First-principles data

Calculations on TaVIr2O8 (space group Immm) (+1% biaxial strain in the (001) plane) with HISS yield a calculated band-gap energy of 0.00 eV. With N12, we obtain for Mn$_{3}$ZnS$_{2}$Te$_{2}$ (space group R3m) (keeping the Cd$_{3}$ZnS$_{2}$Te$_{2}$ lattice) a calculated band-gap energy of 0.00 eV. Calculations on half-Heusler ZrCoAs (biaxial ε$_{∥}$ = -1.2%, (001) plane) with r²SCAN yield a calculated band-gap energy of 1.35 eV. Calculations on Ti$_{3}$Cu$_{2}$Zn (space group P4/mmm) with HSE06 yield a calculated band-gap energy of 0.00 eV. Calculations on HfCuZn$_{2}$ (space group F$\bar{4}$3m) with HSE06 yield a calculated band-gap energy of 0.00 eV. Calculations on rhombohedral LaGaO3 (space group R-3c) (at 5 GPa) with PBEsol yield a calculated band-gap energy of 3.97 eV. Experiment gives LaGaO3 (Pnma) at ambient pressure a band gap of 4.4 eV. Calculations on delta-RbPbI$_{3}$ with HSE06 yield a calculated band-gap energy of 3.11 eV. Calculations on ZnO with HSE06 yield a calculated band-gap energy of 2.35 eV. Experimentally, it has a band gap of 3.4 eV (298 K). With HSE06, we obtain for ZrPt$_{2}$ (space group Immm) a calculated band-gap energy of 0.00 eV. With B1WC, we obtain for MgTe (space group P4$_{2}$/mnm) (at 2 GPa) a calculated band-gap energy of 3.47 eV. When MgTe (phase not stated) at ambient pressure is measured, the band gap is 3.5 eV (approximate value). With HSE06, we obtain for GaAl$_{5}$P$_{5}$As (space group Cm) (biaxial ε$_{∥}$ = +2%, (001) plane) a calculated band-gap energy of 2.10 eV. Calculations on Au$_{3}$Ag$_{2}$ (space group C2/m) (at 2 GPa) with HSE06 yield a calculated band-gap energy of 0.00 eV. Calculations on W$_{3}$Cu (space group Immm) with r2SCAN+rVV10 yield a calculated band-gap energy of 0.00 eV. Calculations on BaPtO3 (space group P63mc) with HSE06 yield a calculated band-gap energy of 3.73 eV. With LDA, we obtain for TiVC$_{2}$ (space group P$\bar{6}$m2) a calculated band-gap energy of 0.00 eV. Calculations on YHBrI (space group P63mc) (at 2 GPa) with DD-PBE0 yield a calculated band-gap energy of 4.32 eV.